Calculated properties

Within SCAN, ScNb2Mn3 (space group P4/mmm) (at 4 GPa) (remark: doubtful: the cells may be in different spin or electronic states, so their differences needn't come from the stated change) is found to have a magnetic moment per atom of 1.0 Bohr magnetons per atom.

Within r2SCAN+rVV10, Al₄NiPt (space group P4/mmm) is found to have an average DOS within approximately ±0.4 eV of the Fermi level of 0.397 states/eV per atom and an energy of mixing ΔE_mix (reference states: PtAl₂ and NiAl₂, both in space group Fm3̄m) of 5.771 meV atom⁻¹.

Within r2SCAN+rVV10, AlHO₃Sr₂ (space group I4mm) (+3% isotropic strain within the (110) plane) is found to have a theoretical direct band gap of 4.629 eV.

Al₃CoCuNi (space group P3m1) (+0.8% isotropic strain within the (112̄0) plane) was studied in LDA, where its average DOS within approximately ±0.2 eV of the Fermi level equals 0.411 states/eV per atom.

HfV₂ (space group I4/mmm) was studied in PBEsol, where its e-ph resistivity at 300 K (I ∥ ab) equals 38.21 uOhm cm, its phonon-limited resistivity along the c axis at 300 K equals 56.92 uOhm cm, its λep equals 0.895 and its mean free path of electrons at 300 K equals 2.151 nm. In experiments on HfV2 (Fd-3m), the resistivity is 70 μΩ cm (polycrystal, 293 K, four-probe). In experiments on HfV2 (Laves phase, Fd-3m), the electron–phonon coupling constant is 1.

Ta3W6Ti2Nb (space group Immm) was studied in r2SCAN, where its calculated density equals 15.37 g/cm³, its mean nearest-neighbour distance equals 2.749 Å, its lattice parameter along the a axis equals 4.578 Å, its lattice constant b equals 9.017 Å, its lattice parameter c equals 9.603 Å and its average distance from the Ti site to its 8 nearest neighbors equals 2.781 Å.

Al₂Ga₂S₂Se₃Te (space group P1) was studied in HSE06 (remark: doubtful: it includes the strain energy of another functional's geometry), where its energy of mixing ΔE_mix (reference states: GaAlSSe₂ and GaAlSTe₂, both in space group Cc) equals 4.061 meV atom⁻¹.

Hf4ZrS9Te (space group P3m1) (+1.5% uniaxial strain along [11-20]) was studied in r2SCAN+D3(BJ), where its atomic volume equals 23 Å³/atom.

YAgS2 (space group P2/m) was studied in PET-OMat-S+D3(BJ) (machine-learned potential), where its atomic volume equals 22 Å³/atom.

La₆LuO₂Sc (space group Fm3̄m) (+1% (001) biaxial strain, out-of-plane dimension fixed) was studied in r2SCAN, where its average DOS within approximately ±0.2 eV of the Fermi level equals 0.847 states/eV per atom, its E_strain equals 2.129 meV atom⁻¹ and its ⟨σ∥⟩ (tension positive) equals 1.223 GPa.

Within r2SCAN, MgNaSb (space group P4/nmm) is found to have an E_form of -0.7 eV per atom.

1T-tantalum disulfide (space group P3̄m1) (+2.4% (0001) biaxial strain, out-of-plane dimension fixed) was studied in LDA (VWN)+SOC, where its average DOS within approximately ±0.2 eV of the Fermi level equals 0.621 states/eV per atom and its Fermi-surface average of vF equals 4.501 10⁵ m/s.

2H-TaSe2 (space group P63/mmc) (+1.12% shear strain between [1-100] and [0001]) was studied in rVV10 (remark: without LO-TO splitting), where its highest Γ-point phonon frequency equals 249 1/cm.

Hf2TiSSe5 (space group P3m1) was studied in RPA@r2SCAN, where its E_form equals -1.4 eV per atom.

Cd₃HgS₂Se₂ (space group R3m) was studied in MN15, where its theoretical direct band gap equals 2.285 eV.

Within rSCAN, C₂VZr (space group P6₃/mmc) is found to have an average DOS within approximately ±0.2 eV of the Fermi level of 0.455 states/eV per atom.